First-principles data

At the r²SCAN level, MnCoAs (P4/nmm, No. 129) shows a site magnetic moment (max.) of 3.75 μB, a magnetization of 0.00 T, an absolute DOS spin polarization at E_F of 0.0 % and a min(E_non-FM) − E_FM of -76 meV per magnetic atom. According to GGA-PBE, ScFe2Si2 (I4/mmm) has a site magnetic moment (max.) of 0.77 μB, a magnetization of 0.00 T, an absolute DOS spin polarization at E_F of 0.0 % and a min(E_non-FM) − E_FM of -9 meV per magnetic atom. According to r²SCAN+U, Cs13Fe4O17 (P1) (remark: the magnetic order is undecided) has a site magnetic moment (max.) of 2.35 μB, a magnetization of 0.16 T and a min(E_non-FM) − E_FM of 0.0 meV per magnetic atom. At the GGA-PBE level, Gd2ZnAl3 (P63/mmc) shows a site magnetic moment (max.) of 7.11 μB, a magnetization of 0.00 T, an absolute DOS spin polarization at E_F of 0.0 % and a min(E_non-FM) − E_FM of -2 meV per magnetic atom. According to r²SCAN, TaCoB (Pnma, No. 62) (remark: the magnetic order is undecided) has a site magnetic moment (max.) of 0.37 μB, a magnetization of 0.15 T, an absolute DOS spin polarization at E_F of 6 % and a min(E_non-FM) − E_FM of 1 meV per magnetic atom. According to r²SCAN+U, Li4Fe3O7 (C2/m, No. 12) has a site magnetic moment (max.) of 3.80 μB and a magnetization of 1.17 T. At the r²SCAN+U level, K2WBr6 (I4/m) shows a site magnetic moment (max.) of 1.41 μB, a magnetization of 0.00 T and a min(E_non-FM) − E_FM of -3 meV per magnetic atom. At the r²SCAN level, MnF2 (manganese(II) fluoride) (P-31m, No. 162) shows a site magnetic moment (max.) of 4.25 μB, a magnetization of 0.51 T and a min(E_non-FM) − E_FM of -35.3 meV per magnetic atom. Measurements on MnF2 (rutile, P42/mnm) find an ordered moment of 5 μB (for Mn). At the r²SCAN level, K4IrO4 (C2/m, No. 12) shows a site magnetic moment (max.) of 1.17 μB, a magnetization of 0.00 T and a min(E_non-FM) − E_FM of -2 meV per magnetic atom. At the GGA-PBE level, CrSBr (chromium sulfide bromide) (P4_2/mmc, No. 131) shows a site magnetic moment (max.) of 2.71 μB, a magnetization of 0.00 T and a min(E_non-FM) − E_FM of -1 meV per magnetic atom. Experimentally, CrSBr (orthorhombic FeOCl-type, Pmmn) has an ordered moment of 3.09 μB (for Cr, 1.8 K, neutron powder diffraction). Experimentally, CrSBr (orthorhombic layered van der Waals, Pmmn) has a saturation moment per atom of 0.9167 μB (single crystal, in a saturating field, magnetization). At the r²SCAN level, NaCu3O4 (Pm-3n) (remark: the magnetic order is undecided) shows a site magnetic moment (max.) of 0.27 μB, a magnetization of 0.00 T, an absolute DOS spin polarization at E_F of 0.0 % and a min(E_non-FM) − E_FM of -2 meV per magnetic atom. According to r²SCAN+U, Cr(SO4)F (C2/c, No. 15) has a site magnetic moment (max.) of 2.39 μB, a magnetization of 0.00 T and a min(E_non-FM) − E_FM of -3 meV per magnetic atom.